DFT results

PbIr3 [Pm-3m, #221] was studied in r2SCAN, where its lowest optical phonon at the zone centre (negative if imaginary) equals 60.56 cm⁻¹.

Within PBE, Al4CuRu [I422, #97] (uniaxially strained by +1% along [110]) is found to have a calculated band gap of 0.0 eV.

GaTaB4 [Pmmm, #47] was studied in PBEsol, where its density of states at the Fermi level equals 0.217 states/eV per atom.

Within vdW-DF2, AlFeF5 [Immm, #71] (uniaxially strained by +2.25% along [010]) is found to have a largest spin moment on one atom of 3.697 μB, an energy relative to the unstrained cell of 2.381 meV/atom and a uniaxial stress, positive in tension of 2.673 GPa.

Within GLLB-SC, ordered Ga0.5Al0.5N [R-3m, #166] is found to have a calculated smallest direct gap of 4.780 eV.

Within PBE, SnMg3Ge2Si2N8 [P1, #1] (remark: doubtful) is found to have a hole mass (harmonic mean over directions) of 1.119 m_e.

SiGe [Amm2] (+1.2% biaxial strain in the (100) plane) was studied in PBE, where its lattice constant a equals 3.952 Å, its lattice constant b equals 8.029 Å, its lattice constant c equals 11.35 Å, its density equals 3.714 g/cm³, its mean distance to the nearest neighbour equals 2.423 Å and its shortest distance from Si to its first shell of neighbours equals 2.397 Å.

hexagonal close-packed Li (uniaxially strained by +2% along [11-20]) was studied in optB88-vdW, where its calculated band gap equals 0.0 eV. Experimentally, unstrained Li (phase not stated) has a band gap of 0 eV (a metal, no gap).

Within r2SCAN+rVV10, rock-salt YSe [Fm-3m, #225] ((001) in-plane biaxial strain of -2%) is found to have a volume of 23 Å³/atom. When unstrained YSe (Fm-3m) is measured, the volume is 23.19 Å³/atom (diffraction).

Hg3Sn2Se4Te [I4mm, #107] was studied in LDA, where its volume equals 24 Å³/atom.

ordered Hg3Sb1.5As0.5 [R-3m, #166] (with the lattice vectors of Cd6Sb3As) was studied in PBEsol (remark: doubtful), where its density of states within about 0.2 eV of the Fermi level equals 0.441 states/eV per atom.

O3-CoNaO2 was studied in PW91, where its calculated smallest direct gap equals 1.076 eV.

Within PBEsol, Sc5AlN6 [C2/m] (-0.5% biaxial strain in the (001) plane) is found to have a longest distance from N to its first shell of neighbours of 2.249 Å and a strain normal to the (001) plane of 0.314 %.

GaAlCdS4 [P2, #3] (uniaxially strained by +2% along [100]) was studied in PBE, where its calculated smallest direct gap equals 2.350 eV.

Within HSE06@PBE, wurtzite InP (ε_biax = -3% in the (11-20) plane, all other strains zero) is found to have a calculated smallest direct gap of 1.775 eV. Experimentally, InP (P63mc) has a band gap of 1.42 eV (nanostructure, 300 K, photoluminescence).

β-quartz SiO2 (uniaxially strained by -0.75% along [0001]) was studied in LDA, where its volume equals 13 Å³/atom. Experimentally, unstrained SiO2 (P6222) has a volume of 13.23 Å³/atom (diffraction).